DFT results

PBE predicts that Nb$_{2}$VN$_{3}$ in P$\bar{6}$m2, No. 187 has an E$_{form}$ of -1.13 eV per atom.
MACE-MPA-0 (machine-learned potential) gives Zr$_{3}$CN$_{2}$ in C2/m, No. 12 an E$_{form}$ of -1.51 eV per atom.
r2SCAN+D3(BJ) gives GaBAsSb in R3m, No. 160 (remark: doubtful: it includes the strain energy of another functional's geometry) an E$_{form}$ of -0.01 eV per atom.
SevenNet-l3i5 (machine-learned potential) gives BaCaZrNbO6 in F-43m an E$_{form}$ of -2.90 eV per atom.
PET-MAD-S 1.6 (machine-learned potential) predicts that MgGeSi2N4 in I-4 has an E$_{form}$ of -0.77 eV per atom.
PET-OMAD-S (machine-learned potential) predicts that LiRhSc$_{2}$ in Fm$\bar{3}$m, No. 225 has an E$_{form}$ of -0.54 eV per atom.
PBE predicts that MnPtPdNi in Pmmm, No. 47 (remark: doubtful: it includes the strain energy of another functional's geometry) has an E$_{form}$ of -0.20 eV per atom.
MACE-MPA-0 (machine-learned potential) gives Mg$_{2}$ZnO$_{3}$ in P6$_{3}$mc, No. 186 an E$_{form}$ of -2.37 eV per atom.
LDA predicts that ordered Ta$_{0.5}$Nb$_{0.5}$C in P$\bar{6}$m2, No. 187 (remark: doubtful: it includes the strain energy of another functional's geometry) has an E$_{form}$ of -0.44 eV per atom.
PBE+U gives Mn$_{2}$V$_{2}$CrO$_{8}$ in Cmce, No. 64 an E$_{form}$ of -2.26 eV per atom.
r2SCAN+D3(BJ) predicts that zinc indium selenide in Fd$\bar{3}$m, No. 227 (remark: doubtful: it includes the strain energy of another functional's geometry) has an E$_{form}$ of -0.70 eV per atom.
PBEsol gives LiBiHf2O6 in P4/mmm (remark: doubtful: it includes the strain energy of another functional's geometry) an E$_{form}$ of -2.63 eV per atom.
PBE+D3(BJ) gives TiMoS$_{2}$Se$_{2}$ in P3m1, No. 156 an E$_{form}$ of -0.98 eV per atom.
PET-OMAD-S (machine-learned potential) gives In$_{2}$GaS$_{3}$ in P$\bar{3}$m1, No. 164 an E$_{form}$ of -0.45 eV per atom.
SevenNet-0 (machine-learned potential) gives KNbO3 in Pm-3m an E$_{form}$ of -2.47 eV per atom. Experimentally, KNbO3 (orthorhombic perovskite, Amm2) has a formation enthalpy of -1336 kJ/mol (powder, 298 K, oxide melt solution calorimetry with thermochemical cycle).
PET-OMAD-S (machine-learned potential) gives a 2D sheet of AlGaMgS$_{4}$ an E$_{form}$ of -0.89 eV per atom.
r2SCAN+D3(BJ)-ATM predicts that WTiO$_{4}$ in Cmmm, No. 65 (remark: doubtful: it includes the strain energy of another functional's geometry) has an E$_{form}$ of -2.64 eV per atom.
r2SCAN predicts that NbW$_{2}$Ge$_{3}$Si$_{3}$ in I4mm, No. 107 has an E$_{form}$ of -0.15 eV per atom.
PBE+D3(BJ) predicts that ordered Sn$_{0.5}$Si$_{0.5}$C in I$\bar{4}$2d, No. 122 has an E$_{form}$ of 0.23 eV per atom.
PBEsol gives MgCo$_{2}$O$_{3}$ in Cmc2$_{1}$, No. 36 an E$_{form}$ of -1.32 eV per atom.
MS2 predicts that Ta$_{3}$Al$_{5}$ in P4/mmm, No. 123 (remark: doubtful: it includes the strain energy of another functional's geometry) has an E$_{form}$ of -0.22 eV per atom.
PBEsol gives Sn3GeO8 in P2 an E$_{form}$ of -1.74 eV per atom.
r2SCAN predicts that La$_{2}$ScAlO$_{6}$ in P4/mmm, No. 123 has an E$_{form}$ of -3.67 eV per atom.
PBE+U predicts that Cr$_{2}$MnF$_{12}$ in I$\bar{4}$2d, No. 122 has an E$_{form}$ of -2.47 eV per atom.
r2SCAN+rVV10 gives molybdenum(IV) telluride in Pa$\bar{3}$, No. 205 (remark: doubtful: it includes the strain energy of another functional's geometry) an E$_{form}$ of -0.06 eV per atom. In experiments on MoTe2 (P21/m), the formation enthalpy is -84 kJ/mol (powder, 298.15 K, quoted from O'Hare and Hope).
revPBE gives ordered Hf$_{0.5}$Zr$_{0.5}$N in P3m1, No. 156 an E$_{form}$ of -1.77 eV per atom.
PBE gives CuZnO2 in P4/mmm an E$_{form}$ of -0.86 eV per atom.
revTPSS predicts that Ta2B in I4/mcm (remark: doubtful: it includes the strain energy of another functional's geometry) has an E$_{form}$ of -0.59 eV per atom.
PBE predicts that CdSnO$_{2}$ in P4mm, No. 99 (remark: doubtful: it includes the strain energy of another functional's geometry) has an E$_{form}$ of -0.92 eV per atom.
MACE-MPA-0 (machine-learned potential) gives La$_{2}$Au$_{4}$AgSn in R$\bar{3}$m, No. 166 an E$_{form}$ of -0.67 eV per atom.
PBE gives Li$_{6}$NCl$_{3}$ in I4/m, No. 87 an E$_{form}$ of -1.24 eV per atom.
PET-OMAD-S (machine-learned potential) gives CdTiBi$_{2}$ in R3m, No. 160 an E$_{form}$ of 0.22 eV per atom.